DFT results

With vdW-DF3-opt2, we obtain for alpha-zirconium (space group P63/mmc) a unit cell dimension a of 3.201 Å and a lattice parameter c of 5.134 Å. In experiments on it, a = 3.232, c = 5.148 Å (298 K).
With HSE06+D3, we obtain for hcp magnesium a unit cell dimension a of 3.136 Å and a lattice parameter c of 5.001 Å. As measured, it has a = 3.2, c = 5.2 Å (hexagonal, 293 K).
Calculations on AlB2-type uranium diboride with DFT-r2SCAN yield a unit cell dimension a of 3.087 Å and a lattice parameter c of 4.050 Å. In the lab, it shows a = 3.134, c = 3.986 Å (C32, U-rich).
With revTPSS, we obtain for Ni2ZrAl (space group Fm-3m) a unit cell dimension a of 6.062 Å. Measurements on it find a = 6.123 Å (Cu2MnAl type).
With DFT-r2SCAN, we obtain for scheelite-type barium tungstate (space group I41/a) a unit cell dimension a of 5.643 Å and a lattice parameter c of 12.690 Å. As measured, it has a = 5.614, c = 12.715 Å (tetragonal).
With DFT-PBE, we obtain for D024 HfPd3 (space group P63/mmc) a unit cell dimension a of 5.668 Å and a lattice parameter c of 9.303 Å. Experimentally, it has a = 5.595, c = 9.192 Å (DO24).
With r2SCAN+D3, we obtain for orthorhombic Cr2SiO4 (chromium(II) orthosilicate) (space group Fddd) (remark: D3 may have made this false) a unit cell dimension a of 5.673 Å, a cell parameter along the b axis of 9.500 Å and a lattice parameter c of 11.091 Å. In experiments on it, a = 5.701, b = 9.585, c = 11.165 Å (diffraction, on the paper's own axes).
Calculations on galenobismutite (PbBi2S4) with B3LYP (remark: it relaxed far from the starting structure) yield a unit cell dimension a of 12.909 Å, a cell parameter along the b axis of 4.101 Å and a lattice parameter c of 15.191 Å. Experiment gives it a = 11.802, b = 4.076, c = 14.569 Å (diffraction, on the paper's own axes).
Calculations on orthorhombic Ag2GeS3 (space group Cmc21) with r2SCAN+rVV10 yield a unit cell dimension a of 11.679 Å, a cell parameter along the b axis of 7.027 Å and a lattice parameter c of 6.415 Å. In the lab, Ag2GeS3 (Cmc21) shows a = 11.788, b = 7.075, c = 6.343 Å (300 K, synchrotron powder XRD, on the paper's own axes).
With DFT-r2SCAN, we obtain for rhombohedral Zn2In2S5 (space group R3m) a unit cell dimension a of 3.884 Å and a lattice parameter c of 45.769 Å. Measurements on it find a = 3.85, c = 46.27 Å (IIIa, 300 K).
Calculations on chalcopyrite CdSnAs2 (space group I-42d) with optB88-vdW yield a unit cell dimension a of 6.194 Å and a lattice parameter c of 12.151 Å. As measured, it has a = 6.093, c = 11.936 Å (chalcopyrite, 300 K).
With DFT-PBE, we obtain for Re2P (space group Pnma) a unit cell dimension a of 5.566 Å, a cell parameter along the b axis of 2.956 Å and a lattice parameter c of 10.108 Å. Measurements on it find a = 5.54, b = 2.939, c = 10.04 Å (diffraction, on the paper's own axes).
With rVV10, we obtain for Cs2TlAgBr6 (space group Fm-3m) a unit cell dimension a of 11.217 Å. Experiment gives it a = 11.08 Å.
Calculations on monoclinic K4Ge(P2S6)2 (space group C2/c) with BEEF-vdW yield a unit cell dimension a of 12.647 Å, a cell parameter along the b axis of 8.067 Å, a lattice parameter c of 23.819 Å and a β of 100.89 degrees.
With DFT-PBEsol, we obtain for rock-salt strontium telluride a unit cell dimension a of 6.607 Å. Experimentally, it has a = 6.66 Å (NaCl type, 298 K).
With r2SCAN-L, we obtain for hexagonal dinickel phosphide a unit cell dimension a of 5.862 Å and a lattice parameter c of 3.374 Å. Experimentally, it has a = 5.864, c = 3.385 Å (Fe2P type, 915 degrees noted beside entry).
With DFT-HSE06, we obtain for L12 scandium trialuminide (space group Pm-3m) a unit cell dimension a of 4.092 Å. In experiments on ScAl3 (Pm-3m), a = 4.1 Å (Cu3Au type).
With rVV10, we obtain for rhombohedral Ni3TeO6 (nickel orthotellurate) (space group R3) a unit cell dimension a of 5.180 Å and a lattice parameter c of 13.962 Å. When Ni3TeO6 (R3) is measured, a = 5.103, c = 13.755 Å (diffraction).
Calculations on spinel tricobalt tetrasulfide with optB88-vdW yield a unit cell dimension a of 9.340 Å. In the lab, Co3S4 (Fd-3m) shows a = 9.42 Å (H1_1 (spinel type), diffraction).
Calculations on triclinic K2B4O7 (potassium tetraborate) (space group P-1) with vdW-DF2 yield a unit cell dimension a of 6.574 Å, a cell parameter along the b axis of 9.735 Å, a lattice parameter c of 10.546 Å, a unit cell angle ∠(b, c) of 89.27 degrees, a β of 77.40 degrees and an angle between the a and b axes of 78.97 degrees.
Calculations on B2 RuGa with r2SCAN+D3 yield a unit cell dimension a of 2.985 Å. Experiment gives RuGa (Pm-3m) a = 3.01 Å (diffraction).
With r2SCANh, we obtain for rhombohedral perovskite LAO a unit cell dimension a of 5.357 Å and a lattice parameter c of 13.079 Å. In the lab, it shows a = 3.792 Å (pseudocubic perovskite, single crystal, pseudocubic cell).
Calculations on body-centered cubic lithium metal with MS2 yield a unit cell dimension a of 3.430 Å. Measurements on Li (Im-3m) find a = 3.509 Å (bcc, 293 K).
Calculations on Fe4O5 (space group Cmcm) with LAK yield a unit cell dimension a of 2.873 Å, a cell parameter along the b axis of 9.938 Å and a lattice parameter c of 12.722 Å. Measurements on it find a = 2.891, b = 9.802, c = 12.58 Å (orthorhombic, N=3 member, X-ray diffraction, on the paper's own axes).